Benchmark for La2Mo2O7 (Pnnm)

Volume. Measurements give 13.05 Å³/atom (diffraction). Calculations give 13.39 Å³/atom with r2SCAN+U.